Na₄PtO₄ (I4/m, No. 87) | LAK | density of states within about 0.2 eV of the Fermi energy 1.010 states/eV per atom
Pt2Si (I4/mmm), -1% biaxial strain in the (001) plane | PBE | density of states within about 0.2 eV of the Fermi energy 0.251 states/eV per atom | Fermi-surface average of vF 10.61 10⁵ m/s | E_strain 3.083 meV per atom | average of the two in-plane principal stresses (tension taken as positive) -3.276 GPa
gold (Fm3̄m, No. 225) | LAK (remark: doubtful) | density of states within about 0.2 eV of the Fermi energy 0.279 states/eV per atom
ordered Ta₀.₅Nb₀.₅Al₃ (P4/mmm, No. 123), +0.5% isotropic strain within the (001) plane | RPBE | density of states within about 0.2 eV of the Fermi energy 0.133 states/eV per atom
ordered Si₀.₅Ge₀.₅ (P6₃/mmc, No. 194) | GFN1-xTB (tight binding) | density of states within about 0.2 eV of the Fermi energy 0.493 states/eV per atom | Fermi-surface average of vF 6.287 10⁵ m/s | Hill shear modulus 34.33 GPa | modulus of elasticity (Hill average) 92.80 GPa | relative energy vs. the R3̄m polymorph 386.9 meV per atom
ReSSe, sheet | PBEsol | density of states within about 0.2 eV of the Fermi energy 0.585 states/eV per atom
Ca₃Y₃Sn₂ (Pmmm, No. 47) | revPBE | density of states within about 0.2 eV of the Fermi energy 1.001 states/eV per atom
LiHf₅ (P6̄2m, No. 189) | LDA (VWN) | density of states within about 0.2 eV of the Fermi energy 1.149 states/eV per atom
ordered Sn₀.₂Si₀.₃Ge₀.₅ (R3m, No. 160) | r2SCAN | density of states within about 0.2 eV of the Fermi energy 0.036 states/eV per atom
PbGe₃ (P4̄m2, No. 115) | PBE | density of states within about 0.2 eV of the Fermi energy 0.114 states/eV per atom
molybdenum ditelluride, sheet, in-plane εxx = εyy = -3% | PBEsol | density of states within about 0.2 eV of the Fermi energy 0.302 states/eV per atom | E_strain 28.27 meV per atom | average in-plane stress (tensile positive) -4.272 N/m
nickel phosphorus trisulfide (C2/m, No. 12) | PBE (remark: not the ground state) | density of states within about 0.2 eV of the Fermi energy 0.273 states/eV per atom | spin polarization ratio near the Fermi energy -1.93 % | maximum local spin moment 1.216 μ_B; vs expt.: ordered moment = 1.05 μB (for Ni, by neutron diffraction)
ZrNbTi₂Si₄ (Cmmm, No. 65) | LDA | density of states within about 0.2 eV of the Fermi energy 0.577 states/eV per atom
NbSnO₄ (R3̄m, No. 166) | LDA | density of states within about 0.2 eV of the Fermi energy 0.299 states/eV per atom
CrSe2, sheet, +1% uniaxial strain in its plane, at right angles to a shortest lattice vector | LDA (VWN) | density of states within about 0.2 eV of the Fermi energy 0.869 states/eV per atom | spin polarization ratio near the Fermi energy 88.62 % | maximum local spin moment 2.309 μ_B
ordered HfSe₁.₅Te₀.₅ (P3m1, No. 156), with the lattice vectors of Pt₂Se₃Te | r²SCAN+rVV10 | density of states within about 0.2 eV of the Fermi energy 0.189 states/eV per atom